Computed values

Compound & Space group & Case & expt. & Functional & Remark & Result \\
\hline
CoCu$_{5}$Sn$_{6}$ & R$\bar{3}$, #148 & under biaxial strain of -1.5% in the (0001) plane & - & RPBE & - & electronic density of states near the Fermi level (within about 0.4 eV) 0.433 states/eV per atom \\
La$_{2}$CrGa$_{10}$ & I4/mmm, #139 & - & - & PBE & - & unit cell dimension a 4.341 angstrom; length of lattice vector c 27.80 angstrom \\
TaNbTe5 & Pm & - & - & PBE & - & density 5.990 g cm⁻³; mean distance to the closest neighbouring atom 2.716 angstrom; unit cell dimension a 5.534 angstrom; length of lattice vector b 5.573 angstrom; length of lattice vector c 8.600 angstrom; conventional unit-cell parameter β 107.6 deg \\
HfSnSe$_{4}$ & P4/mmm, #123 & pressure: 4 GPa & - & r2SCAN & - & calculated VBM–CBM gap 0.00 eV \\
ordered CdS$_{0.75}$Se$_{0.25}$ & Pm, #6 & - & CdS0.75Se0.25 (alloy, P63mc): refractive index 2.32 (film, transmission) & PBEsol & doubtful & ε$_{∞}$ (isotropic average) 6.752; polarization-averaged long-wavelength refractive index 2.598 \\
Ba3TiO5 & I4/mcm & at 4 GPa & - & rigid-ion Morse (force field) & - & cell volume per atom 16.9 Å^3/atom \\
ordered Mg$_{0.25}$Zn$_{0.75}$O & Pmm2, #25 & uniaxial strain ∥ [100]: +1.6% & Mg0.25Zn0.75O (alloy, P63mc): band gap 3.83 eV (film, optical absorption) & GW (G0W0 from PBE) & - & calculated VBM–CBM gap 2.38 eV \\
SnGeTi₄O₁₂ & C2 & - & - & PBEsol & - & cell volume per atom 17.7 Å^3/atom \\
W$_{2}$Ta & Fmmm, #69 & with the lattice vectors of W$_{2}$Mo & - & PBEsol & - & lowest Γ-point phonon frequency excluding acoustic modes (imaginary reported as negative) 124.4 cm⁻¹ \\
HfTaNb$_{2}$N$_{4}$ & R$\bar{3}$m, #166 & - & - & MACE-MPA-0 (machine-learned potential) & - & formation energy -1.18 eV atom⁻¹ \\
Cd$_{3}$ZnS$_{2}$Se$_{2}$ & P3m1, #156 & - & - & MACE-MPA-0 (machine-learned potential) & - & formation energy -0.63 eV atom⁻¹ \\
ordered Cd$_{0.5}$Zn$_{0.5}$Te & P3m1, #156 & under biaxial strain of +1% in the (0001) plane & - & bond-order (force field) & - & total energy per atom referenced to zero strain 1.757 meV per atom; average in-plane stress (tensile positive) 0.878 GPa \\
L21 LuAu$_{2}$In & - & - & volume 19.84 Å³/atom (diffraction) & PET-OMAD-S (machine-learned potential) & - & cell volume per atom 19.8 Å^3/atom \\
Zn2SSe & P3m1 & -1% uniaxial strain along [11-20] & - & SevenNet-0 (machine-learned potential) & without LO-TO splitting & maximum zone-center phonon frequency (no LO-TO splitting) 262 cm⁻¹ \\
SnOS & P2$_{1}$3, #198 & - & - & PBEsol & - & calculated VBM–CBM gap 0.21 eV \\
CdS & P6$_{3}$mc, #186 & pressure: 3 GPa & CdS (F-43m) at ambient pressure: volume 24.81 Å³/atom (diffraction) & PBE & - & cell volume per atom 24.8 Å^3/atom \\